Computed values

With DFT (PBE), we obtain for dolomite CaMgC2O6 (at 3 GPa) a theoretical band-gap energy of 5.02 eV.
With LDA+SOC, we obtain for InN (-2.4% equibiaxial strain in (0001), other strain components zero) a theoretical band-gap energy of 0.00 eV. Experimentally, unstrained InN (P63mc) has a band gap of 0.7 eV (photoluminescence).
With HSE03, we obtain for delafossite ScCuO2 (No. 166) ((10-10)-plane biaxial strain: +3%) a theoretical band-gap energy of 3.26 eV. Measurements on unstrained ScCuO2 (3-layer polytype, R-3m) find an optical gap of 3.88 eV (powder, UV-vis absorption spectra).
Calculations on O3-NaRhO2 (No. 166) ((0001)-plane biaxial strain: +3%) with DFT (PBE) yield a theoretical band-gap energy of 0.96 eV. Measurements on unstrained NaRhO2 (R-3m) find a band gap of 1.8 eV (298 K, UV-vis diffuse reflectance).
Calculations on rock salt TaC (at 15 GPa) with DFT (PBEsol) yield a theoretical band-gap energy of 0.00 eV.
Calculations on Cd2TeS (P-4m2) with PBE0 yield a theoretical band-gap energy of 1.95 eV.
Calculations on wurtzite SiC (starting from the wurtzite structure) with HSE06 hybrid DFT yield a theoretical band-gap energy of 3.19 eV. In experiments on SiC (P63mc), the band gap is 3.2 eV (2H).
With RPBE, we obtain for rhombohedral Ba2NH (No. 166) ((0001)-plane biaxial strain: -0.5%) a theoretical band-gap energy of 1.42 eV.
With HSE06 hybrid DFT, we obtain for trigonal ZnSiN2 (No. 156) ((10-10)-plane biaxial strain: -1%) a theoretical band-gap energy of 2.06 eV.
Calculations on tetragonal Zr3CN2 (No. 139) with optB88-vdW yield a theoretical band-gap energy of 0.00 eV.
Calculations on AgLa (Pm-3m) with DFT (PBEsol) yield a theoretical band-gap energy of 0.00 eV. In experiments on AgLa (Pm-3m), the band gap is 0 eV (a metal, no gap).
Calculations on cubic YPt2Sn (No. 225) with LAK yield a theoretical band-gap energy of 0.00 eV.
With DFT-LDA, we obtain for α-Sn (Fd-3m) (at 2 GPa) a theoretical band-gap energy of 0.00 eV. In the lab, Sn (α, Fd-3m) at ambient pressure shows a band gap of 0.0 eV (0 K).
Calculations on tetragonal YGaN2 (No. 115) (+1.5% equibiaxial strain in (110), other strain components zero) with PW91 yield a theoretical band-gap energy of 0.33 eV.
Calculations on cubic BP (+0.8% strain applied along the [001] axis) with PBE0@PBE yield a theoretical band-gap energy of 2.52 eV. Experimentally, unstrained BP (F-43m) has a band gap of 2.1 eV (indirect).
Calculations on zinc blende HgSe (No. 216) (at 8 GPa) with PBE0 (remark: doubtful: the k-mesh, or the interpolation on it, may be too coarse) yield a theoretical band-gap energy of 0.56 eV. Measurements on HgSe (F-43m) at ambient pressure find a band gap of 0.0 eV (zero-gap material).